Calculated properties

1. Ni₃₁Si₁₂ [P321, No. 150]: revPBE enthalpy of formation -0.47 eV per atom [experimental value: formation enthalpy = -1850 kJ/mol]
2. tetragonal neodymium vanadate, r²SCAN-relaxed geometry: DD-RSH-CAM (remark: 4f levels left out) calculated band gap E_g 6.21 eV [experimental value: optical gap = 3.72 eV (at room temperature, by reflectance and optical absorption, on a single crystal)]
3. cotunnite-type strontium hydride: r2SCANh enthalpy of formation -0.67 eV per atom [experimental value: formation enthalpy = -177 kJ/mol, or -0.613 eV/atom]
4. PrScO3 [Pnma], on the r2SCAN structure: r2SCAN0 (remark: 4f levels left out) calculated band gap E_g 7.23 eV [experimental value: band gap = 4.74 eV]
5. Fe2MnGa [Fm-3m]: vdW-DF3-opt2 (remark: in its own antiferromagnetic order) magnetic moment 0.00 μ_B/atom
6. Tl4PbTe3 [I4/mcm]: r2SCAN enthalpy of formation -0.41 eV per atom
7. Cd₄As₂Br₃ [Pa3̄, No. 205]: PBE0 cell length a 12.845 Å [experimental value: a = 12.625 Å (150 K, diffraction)]
8. B33 NiZr [Cmcm, No. 63]: BEEF-vdW, with its ensemble's spread enthalpy of formation -0.47 eV per atom [experimental value: formation enthalpy = -101 kJ/mol (298 K, direct synthesis calorimetry)]
9. ZrCl₃ (zirconium trichloride) [P6₃/mcm, No. 193]: rev-vdW-DF2 cell length a 6.357 Å, unit-cell parameter c 6.031 Å [experimental value: a = 6.383, c = 6.139 Å]
10. CrF2 [P21/c]: HSE06 local spin moment on Cr 3.13 Bohr magnetons [experimental value: ordered moment = 4 μB (distorted rutile, for Cr)]
11. scheelite strontium tungstate [I4₁/a, No. 88], r²SCAN-relaxed geometry: evGW0 calculated band gap E_g 7.44 eV
12. TiAl3-type Pt₃V: PBE cell length a 3.889 Å, unit-cell parameter c 7.919 Å [experimental value: a = 3.861, c = 7.824 Å (diffraction)]
13. skutterudite Ru₄PrP₁₂: vdW-DF2 K_0 122 GPa [experimental value: bulk modulus = 207 GPa (give or take 12, at room temperature, by x-ray diffraction under pressure, on a powder)]
14. gamma-cesium lead iodide [Pnma, No. 62]: revTPSS V/N 49.2 A^3/atom [experimental value: volume = 44.51 Å³/atom (295 K, diffraction)]
15. zinc-blende indium antimonide: PBE enthalpy of formation -0.12 eV per atom [experimental value: formation enthalpy = -30.5 kJ/mol (298.15 K)]
16. CsCl-type RhSc: PET-OMat (a learned potential that was trained on PBE), at its own relaxed structure and not DFT's V/N 16.9 A^3/atom [experimental value: volume = 16.45 Å³/atom (diffraction)]
17. SrHI₃O₉ [P2₁/c, No. 14]: optB88-vdW V/N 14.8 A^3/atom
18. Ba(N₃)₂ (barium azide) [P2₁/m, No. 11]: PBE (remark: of the electrons alone, at long wavelengths) optical refractive index 1.73, birefringence Δn 0.326
19. Mn₂SrAs₂ [P3̄m1, No. 164]: PBE+U cell length a 4.400 Å, unit-cell parameter c 7.372 Å [experimental value: a = 4.296, c = 7.3 Å (trigonal CaAl2Si2-type, 300 K, hexagonal setting, powder XRD Rietveld)]
20. BaMgF4 [Cmc21]: LDA clamped-ion dielectric permittivity ε(∞) 2.40
21. monoclinic copper germanium sulfide: revTPSS K_0 77 GPa
22. In₂Na₂GeS₆ [Cc, No. 9]: PBE0 cell length a 12.179 Å, length of lattice vector b 7.986 Å, unit-cell parameter c 12.423 Å, β 108.46 deg [experimental value: a = 12.165, b = 7.821, c = 12.236 Å (single crystal, 293 K, single-crystal X-ray diffraction, on the paper's own axes)]
23. wurtzite beryllium oxide, r²SCAN-relaxed geometry: PBEsol (remark: on the structure from r²SCAN) clamped-ion dielectric permittivity ε(∞) 3.13 [experimental value: electronic permittivity = 3 (wurtzite)]
24. fluorite calcium fluoride: PBE0 clamped-ion dielectric permittivity ε(∞) 2.10 [experimental value: electronic permittivity = 2.05 (fluorite, 300 K, FT-IR reflectivity and transmittance with Lorentz fit)]